Simulation summary

Ru3PtGa4 (space group R-3m), neutral Pt vacancy, 32-atom cell, from the pure elements by PET-MAD-S 1.6 (machine-learned potential) => energy of formation 2.0 eV
Ba5Sr4Mg (space group #123), (110)-oriented surface, film 6.1 angstroms in thickness by LDA => vacuum work function 0.9 eV
In2Al5P3Sb4 (space group #8) by HSE => calculated largest energy gap near the Fermi level 0.442 eV, calculated gap between the highest occupied and lowest unoccupied levels 0.442 eV
VMo6 (space group #166) by SevenNet-l3i5 (machine-learned potential) => lowest zone-center optical phonon frequency (negative if imaginary) 112.4 cm⁻¹
Zr2Zn3Ga3 (space group Pmmm) by r²SCAN => lattice parameter a 3.991 Å, unit-cell parameter b 4.036 Å, c-axis lattice parameter 8.161 Å
WIr2Al8 (space group #71), (001)-oriented surface, film 16.5 angstroms in thickness by GGA-PBEsol => γ_surf 2.0 J m⁻²
Hf2In (space group P21/m) by MACE-MPA-0 (machine-learned potential) => G_Hill 50.35 GPa, Hill Young's modulus E_H 131.2 GPa, polycrystalline Poisson's ratio ν (Hill average) 0.303, v_L (polycrystal) 3.860 km/s, polycrystalline transverse sound velocity 2.051 km/s, Θ_D (elastic) 244.2 K
Cu2GeSe3 (space group Cmc21), (110) surface, 11.7 Å film by PBEsol+D3(BJ) => ionisation energy 5.0 eV
La6TaO12 (space group #148), H_i⁰, periodic cell with 38 atoms by r²SCAN => maximum displacement of a host atom from its unrelaxed position 0.237 Å
Pt5Se2S2 (space group #7) by r²SCAN+SOC => near-Fermi-level density of states (DOS, window half-width ≈ 0.4 eV) 0.296 states/eV per atom
SnGeTe3, In substituting for Ge in a sheet, 1 in 6 by HSE (remark: doubtful: the average over energy may be far from the value at the Fermi level itself, and can even change the other way) => near-Fermi-level density of states (DOS, window half-width ≈ 0.4 eV) 0.330 states/eV per atom
Ba2WO5 (space group #62), Cu_W, on 1 of 4 sublattice sites by r²SCAN+rVV10 => calculated largest energy gap near the Fermi level 1.929 eV, calculated gap between the highest occupied and lowest unoccupied levels 0.261 eV; vs measured: undoped Ba2WO5 (Pnma): band gap = 3.9 eV (powder, UV-vis diffuse reflectance)
Ta3W3S6SbTe5 (space group #8), dopants on mutually distant sites by r²SCAN+D3(BJ) (remark: doubtful: the cells may differ in a second way, such as a distortion that only some of them made, so their differences needn't come from the stated change) => pair binding energy (negative = bound) -0.104 eV
Ca2PdCuAl4 (space group #38), V_Pd⁰, periodic cell with 32 atoms by r²SCAN+D3(BJ)-ATM => near-Fermi-level density of states (DOS, window half-width ≈ 0.4 eV) 0.365 states/eV per atom
Zr2CoSi (space group #26), V_Si⁰, 32 atoms per supercell, pure elements as reference by HSE (remark: doubtful: it includes the strain energy of another functional's geometry) => energy of formation 3.2 eV
RuNi4Al5 (space group #83) by SCAN+rVV10 => near-Fermi-level density of states (DOS, window half-width ≈ 0.2 eV) 0.447 states/eV per atom
Au2Cu3InSn6 (space group #148), In_Au⁰, periodic cell with 24 atoms by r²SCAN => mean outward relaxation of the nearest neighbours around the defect 0.089 Å, maximum displacement of a host atom from its unrelaxed position 0.130 Å
MnCo7 (space group P4/mmm), neutral Mn vacancy, 32-atom cell, Co-rich by PET-OMat-S (machine-learned potential) => energy of formation 2.1 eV
LaPdGeP (space group #129), V_P⁰, periodic cell with 32 atoms by GGA-PBEsol => near-Fermi-level density of states (DOS, window half-width ≈ 0.4 eV) 0.523 states/eV per atom
CaIn2Te3S (space group #5) by GAM (remark: doubtful) => effective mass of electrons 0.32 m_e
Sc2HfRu3 (space group P4/mmm), (101) surface, 6.0 Å film by HSE (remark: doubtful) => vacuum work function 3.6 eV
Ag2TeI6 (space group #162) by PET-OMat-S+D3(BJ) (machine-learned potential) => atomic volume 35 Å³ per atom
Ru3IrCo3 (space group #156) by GGA-PBEsol => formation energy from the elements 0.1 eV atom⁻¹
MgTl2SnS4 (space group #121), Sb_Sn, on 1 of 4 sublattice sites by HSE => substitutional energy 1.7 eV
HfFe5B2 (space group #71), Ni_Fe (9-fold site), on 1 of 15 sublattice sites by r²SCAN+rVV10 => near-Fermi-level density of states (DOS, window half-width ≈ 0.4 eV) 0.457 states/eV per atom, spin polarization near E_F -17.40 %, net spin magnetic moment per cell 30.43 μ_B, largest local magnetic moment (spin contribution) 2.441 μ_B
AgCrTeF2 (space group #10) by r²SCAN => near-Fermi-level density of states (DOS, window half-width ≈ 0.4 eV) 0.194 states/eV per atom, spin polarization near E_F 49.64 %, largest local magnetic moment (spin contribution) 2.964 μ_B
wurtzite AlSb by r²SCAN => bulk modulus B 56 GPa; vs measured: AlSb (zincblende, F-43m): bulk modulus = 58.2 GPa
Hf4AlC2Se (space group P-6m2), (11-20) surface, 6.6 Å film by GGA-PBEsol => vacuum work function 3.5 eV
ordered ScTe0.5Se0.5 (space group #194), (11-20)-oriented surface, film 3.9 angstroms in thickness by HSE => vacuum work function 3.7 eV
Sc4IrNi2 (space group #166), (0001)-oriented surface, film 21.5 angstroms in thickness by GGA-PBEsol => vacuum work function 2.7 eV
MgZn2Sn5O8 (space group Pmm2) by rVV10 => harmonic mean of the directional hole effective masses 1.455 m_e, mixing energy relative to Mg3Sn5O8 and Zn3Sn5O8 in the P4mm structure 0.102 meV per atom
WRu2 (space group #141) by GGA-PBEsol => atomic volume 14 Å³ per atom